Within DFT (PBEsol), VWFe4Al2 in P4/mmm (superlattice period 1 + 1) is found to have a net spin moment of 0.09 μ_B/atom. A two-dimensional structure of cadmium(II) iodide (CdI2) (bilayer, 0° twist, I over deeper-lying I) was studied in DFT (LDA), where its ionization energy equals 6.33 eV. Within PBEsol+D3, a two-dimensional structure of BiSbSe2Te is found to have an EA of 4.76 eV. Within SevenNet-l3i5 (machine-learned potential), HfZrN in Cmmm (1 + 1 superlattice) is found to have an arithmetic mean of the Voigt and Reuss shear moduli of 55.77 GPa, a Hill-averaged Young's modulus of 151.0 GPa, a maximum phonon frequency at Γ (simulation cell) of 472.9 cm^-1, a ν (Hill average) of 0.353, a speed of sound (longitudinal, polycrystalline) of 5.003 km s⁻¹ and a polycrystalline shear wave velocity of 2.381 km s⁻¹. ordered Hf0.5Zr0.5PdSn in P-4m2 (superlattice period 2 + 2) was studied in DFT (PBEsol), where its ΔEf equals -0.80 eV/atom. Within MACE-MPA-0 (machine-learned potential), FePtNi2 in Pmm2 is found to have a ΔEf of -0.15 eV/atom. Within DFT (r2SCAN), a two-dimensional structure of cadmium(II) chloride (CdCl2) (parallel bilayer, Cl-on-Cd stacking) is found to have an ionization energy of 8.34 eV. MnNi3Zn4 in P4/mmm was studied in DFT (PBEsol), where its ΔEf equals -0.17 eV/atom. A sheet of Sb2Se3 (two layers, parallel, Se over Sb) was studied in optB88-vdW, where its EA equals 5.14 eV. Within rSCAN, V6NiSi in Pm-3 (1 + 1 superlattice) is found to have a net spin moment of 0.34 μ_B/atom. Ni4SiGe3 in Pm was studied in PET-OMat-S (machine-learned potential), where its average volume per atom equals 13.3 Å^3/atom. Within DFT (PBEsol), cadmium thiogallate (CdGa2S4) (remark: doubtful: it includes the strain energy of another functional's geometry) is found to have a ΔEf of -0.73 eV/atom. A sheet of MoSeTe (two layers, turned 180°, Te over Mo) was studied in vdW-DF, where its calculated VBM–CBM gap equals 0.32 eV. cubic barium tin oxide was studied in MACE-MPA-0 (machine-learned potential), where its average volume per atom equals 14.6 Å^3/atom. As measured, BaSnO3 (Pm-3m) has a volume of 13.87 Å³/atom (diffraction). Rb2NaAuO in P4/mmm was studied in HSE06@PBE, where its calculated VBM–CBM gap equals 1.95 eV. Within DFT (PBE), ScNbRuFe in P4mm is found to have a near-Fermi-level density of states (DOS, window half-width ≈ 0.4 eV) of 0.497 states/eV per atom and a spin polarisation of the electronic states near the Fermi level of 20.39 %.